Simulation summary

At the r2SCAN meta-GGA level, Ba6CaHf(BO3)6 (space group R-3) shows an energy of formation of -3.12 eV per atom. When HfN (cubic, Fm-3m) is measured, the formation enthalpy is -88.24 kcal/mol, or -1.913 eV/atom. According to revTPSS, hafnium nitride (HfN) (space group P6_3/mmc) has an energy of formation of -1.85 eV per atom. According to r2SCAN meta-GGA, lithium niobium oxide (Li6Nb2O7) (space group P-1) has an energy of formation of -2.44 eV per atom. According to r2SCAN meta-GGA, the Li-Mg compound Li4Mg (space group R-3m) has an energy of formation of -0.01 eV per atom. At the r²SCAN+U level, zirconium vanadium oxide (ZrVO4) (space group P2/c) shows an energy of formation of -3.15 eV per atom. According to r²SCAN+rVV10, ZnMn3Te4 (space group P-43m) has an energy of formation of -0.53 eV per atom. In experiments on TiCo (Pm-3m), the formation enthalpy is -82.6 kJ/mol (298 K, direct synthesis calorimetry). At the r2SCAN meta-GGA level, CsCl-type TiCo shows an energy of formation of -0.41 eV per atom. At the HSE06 hybrid DFT level, Ca2BiO2(AsO4) (space group Cmc2_1) shows an energy of formation of -2.16 eV per atom.